| crystal | symmetry | measured | theory | V/N [A^3/atom] |
|---|---|---|---|---|
| Y4ZnSe2 | C2/m | - | r2SCAN+rVV10 | 26 |
| trigonal Ra3Sc2UO9 | P-3m1, no. 164 | - | r2SCAN | 15 |
| Ce4N2Te2Se | C2/m | - | r2SCAN+rVV10 | 26 |
| rhombohedral Rb4ScPu3S8 | R-3m, no. 166 | - | r2SCAN+rVV10 | 27 |
| monoclinic C2H6NO4RbS2 | P2_1/c, no. 14 | volume 12.09 Å³/atom (diffraction) | r2SCAN+rVV10 | 12 |
| orthorhombic NaTi3F10 | Fdd2, no. 43 | - | r2SCAN+U | 14 |
| trigonal PdTeSe | P3m1, no. 156 | - | r2SCAN+rVV10 | 22 |
| infinite-layer SrFeO2 | P4/mmm, no. 123 | volume 13.84 Å³/atom (diffraction) | r2SCAN+U | 14 |